{"compound": "NaBr2F", "space_group": "P4/mmm", "system": "at 1 GPa", "method": "LDA", "volume [Å³ per atom]": 21}
{"compound": "bcc gold", "method": "EAM (force field)", "volume [Å³ per atom]": 17, "measured": "Au (Fm-3m): volume = 16.88 Å³/atom (293 K, diffraction)"}
{"compound": "Sc3GaO6", "space_group": "R3", "system": "at 5 GPa", "method": "GGA-PBEsol", "mean electron mass [electron masses]": 0.78}
{"compound": "trigonal Cd3HgS6Zn2", "space_group": "P3m1", "method": "Stillinger-Weber (force field)", "remark": "without LO-TO splitting", "top optical phonon [cm⁻¹]": 445}
{"compound": "tetragonal Au2LiSb2", "space_group": "I4/mmm", "method": "PET-OMAD-S (machine-learned potential)", "lowest optical phonon at the zone centre (negative if imaginary) [cm⁻¹]": -143.4}
{"compound": "orthorhombic AgAu2Sn", "space_group": "Pmm2", "system": "+2.4% strain applied along the [010] axis", "method": "r²SCAN", "remark": "doubtful: the k-mesh, or the interpolation on it, may be too coarse", "energy relative to the unstrained cell [meV/atom]": 2.127, "uniaxial stress, positive in tension [GPa]": 0.978}
{"compound": "AgCuAs2S2", "space_group": "Pmn21", "system": "+1% biaxial strain in the (001) plane, other dimensions held", "method": "GGA-PBE", "mean distance to the nearest neighbour [Å]": 2.337, "shortest distance from S to its first shell of neighbours [Å]": 2.257, "longest distance from S to its first shell of neighbours [Å]": 2.555}
{"compound": "monoclinic GaN5Sc3Y", "space_group": "Cm", "method": "GGA-PBEsol", "energy of formation [eV per atom]": -1.6}
{"compound": "NbS6W2", "system": "2D form, -2.4% uniaxial strain along the shortest lattice vector", "method": "LDA", "density of states within about 0.2 eV of the Fermi level [states/eV per atom]": 0.423, "energy relative to the unstrained cell [meV/atom]": 8.078, "uniaxial stress, positive in tension [N/m]": -3.463}
{"compound": "tetragonal O2SnZn", "space_group": "P4mm", "method": "PBE+D3", "remark": "doubtful: the cell is unstable against strain in DFT", "shear modulus (Hill average) [GPa]": 11.26, "Young's modulus (Hill average) [GPa]": 31.20, "elastic constant C11 [GPa]": 99.14, "elastic constant C12 [GPa]": 91.54, "elastic constant C13 [GPa]": 23.95, "elastic constant C33 [GPa]": 35.30}
{"compound": "hexagonal BaHfLu2", "space_group": "P-6m2", "method": "PET-MAD-S 1.6 (machine-learned potential)", "volume [Å³ per atom]": 30}
{"compound": "Sr2TaSnO6", "space_group": "P4/mmm", "method": "SevenNet-l3i5 (machine-learned potential)", "volume [Å³ per atom]": 14}
{"compound": "cubic O6Pb2SnZr", "space_group": "Fm-3m", "method": "MACE-MPA-0 (machine-learned potential)", "volume [Å³ per atom]": 14}
{"compound": "MgCdZn2Se4", "space_group": "Cm", "method": "MACE-MPA-0 (machine-learned potential)", "bulk modulus [GPa]": 48}
{"compound": "monoclinic InN4Sc3", "space_group": "C2/c", "method": "r²SCAN", "volume [Å³ per atom]": 12}
{"compound": "trigonal Hf2S3Se3Ti", "space_group": "P3m1", "method": "PET-OMAD-S+D3(BJ) (machine-learned potential)", "energy of formation [eV per atom]": -1.4}
{"compound": "orthorhombic IrSi2Zr", "space_group": "Pmn21", "method": "PET-MAD-S 1.6 (machine-learned potential)", "remark": "without LO-TO splitting", "top optical phonon [cm⁻¹]": 401}
{"compound": "monoclinic GeO6Si2", "space_group": "C2", "method": "r²SCAN", "remark": "doubtful", "hole mass (harmonic mean over directions) [m_e]": 3.460}
{"compound": "cubic InO3W", "space_group": "Pm-3m", "method": "PET-OMat-S (machine-learned potential)", "lowest optical phonon at the zone centre (negative if imaginary) [cm⁻¹]": 86.43}
{"compound": "cubic GeTe", "space_group": "Fm-3m", "method": "r²SCAN", "shear modulus (Hill average) [GPa]": 46.39, "Young's modulus (Hill average) [GPa]": 107.9, "elastic constant C11 [GPa]": 162.0, "elastic constant C12 [GPa]": -1.08, "elastic constant C44 [GPa]": 31.20, "measured": "GeTe (R3m): shear modulus = 23.4 GPa (ultrasonic pulse-echo time of flight); GeTe (rhombohedral, R3m): Young's modulus = 58.5 GPa (ceramic, 300 K, derived from ultrasonic sound velocities)"}
{"compound": "trigonal MoN2Nb", "space_group": "P-3m1", "system": "at p = 15 GPa", "method": "GGA-PBEsol", "volume [Å³ per atom]": 10}
{"compound": "CoNi2Ge6", "space_group": "I4/mmm", "method": "GGA-PBE", "bulk modulus [GPa]": 105}
{"compound": "orthorhombic Mo3ReS8", "space_group": "Pmm2", "system": "+1.5% strain applied along the [100] axis", "method": "optB88-vdW", "calculated band gap [eV]": 0.0}
{"compound": "trigonal Cd3SeTe2", "space_group": "P3m1", "system": "at p = 1.5 GPa", "method": "HSE06@PBE", "calculated band gap [eV]": 1.1}
{"compound": "InNbO4", "space_group": "Cmmm", "method": "GW (G0W0@PBEsol)", "calculated smallest direct gap [eV]": 3.458}
{"compound": "monoclinic Al6TaW", "space_group": "C2/m", "method": "LDA", "volume [Å³ per atom]": 15}
{"compound": "monoclinic Ge2Pd5PtSi", "space_group": "Pm", "method": "PET-OMat-S (machine-learned potential)", "energy of formation [eV per atom]": -0.6}
{"compound": "hexagonal Li4Sr", "space_group": "P63/mmc", "method": "PET-OMat-S (machine-learned potential)", "shear modulus (Hill average) [GPa]": 6.30, "Young's modulus (Hill average) [GPa]": 16.27, "elastic constant C11 [GPa]": 23.10, "elastic constant C12 [GPa]": 8.71, "elastic constant C13 [GPa]": 7.79, "elastic constant C33 [GPa]": 21.61}
{"compound": "Ga4AlP5", "space_group": "Cm", "method": "HSE06@PBE", "calculated smallest direct gap [eV]": 2.668}
{"compound": "PtCu3", "space_group": "C2/m", "system": "+4.5% shear strain between [100] and [010]", "method": "GGA-PBEsol", "mean distance to the nearest neighbour [Å]": 2.504, "shortest distance from Pt to its first shell of neighbours [Å]": 2.556, "longest distance from Pt to its first shell of neighbours [Å]": 2.720}
{"compound": "trigonal CdTe3Zn2", "space_group": "P3m1", "method": "bond-order (force field)", "volume [Å³ per atom]": 29}
{"compound": "monoclinic B3FeNi3", "space_group": "Cc", "system": "(001)-plane biaxial strain: +0.8%", "method": "GGA-PBE", "density of states within about 0.4 eV of the Fermi level [states/eV per atom]": 0.587, "spin polarisation near the Fermi level [%]": -18.45, "largest spin moment on one atom [μB]": 1.254, "energy relative to the unstrained cell [meV/atom]": 1.450, "mean in-plane stress, positive in tension [GPa]": 3.409}